Crystal, Space group, Case, Method, Remark, Result
MnCoB, "Fmmm, #69", (1 0 0) face, r2SCAN, -, work function 4.98 eV
GdTaRu₂, "Fm3̄m, #225", -, r2SCAN, the magnetic order is undecided, largest atomic moment 7.02 μB; magnetisation 1.17 T; size of the spin polarisation at Fermi level 19 %; lead of parallel spins over the best other order 4 meV per magnetic atom
HfTaRe, "P4/nmm, #129", -, r2SCAN, the magnetic order is undecided, net magnetic moment 0.00 μB per atom
Cu₂MgSiSeS₃, "Cm, #8", -, HSE06, -, volume 19.7 Å³ per atom
Ir₃Al₄, "R3̄m, #166", -, r2SCAN, -, energy of the cheapest swap of two unlike atoms 2.38 eV
Gd(CN₂)F, "Cmcm, #63", -, "PBEsol ΔSCF, scaled to measurement", -, estimated energy of Ce³⁺'s lowest 4f-5d absorption 3.71 eV
Li₄Mn₃Ti₅O₁₆, "P2₁, #4", neutral oxygen-site vacancy, r2SCAN+U, -, change of the net moment by a vacancy 0.00 μB
Gd₃InO₆, "R3̄, #148", -, r2SCAN, -, elongation of the equilibrium shape 1; flatness of the equilibrium shape 1.04; share of the equilibrium shape on its main form of face 34 %; mean surface energy of the equilibrium shape 1.27 J/m²; formation energy of a 5 nm particle -3.095 eV per atom; sphericity of the equilibrium shape 0.93
Tb₂MgGe₂, "P4/mbm, #127", (2 1 1) face, PBEsol, -, work function 3.64 eV
TaPt₆Zn, "P4/mmm, #123", -, r2SCAN, -, volume 15.2 Å³ per atom
CaRhBi, "Pnma, #62", (0 1 0) face, r2SCAN+rVV10, -, surface energy 1.01 J/m²
AgZnGaTe₃, "Cc, #9", -, r2SCAN+rVV10, -, net magnetic moment 0.00 μB per atom
InSi₂Sb, "I4̄2d, #122", -, r2SCAN+rVV10, -, shear modulus 37 GPa; Young's modulus 92 GPa
Mg2ScSbO6, R3, -, HSE06, -, calculated band gap 5.81 eV
zinc selenogallate (ZnGa₂Se₄), "P4̄2m, #111", -, r2SCAN, -, formation energy -0.76 eV per atom
HgTi₃N₂, "P6₃/mmc, #194", (0001) face, r2SCAN, -, adsorption energy of whole H2O in r2SCAN -0.72 eV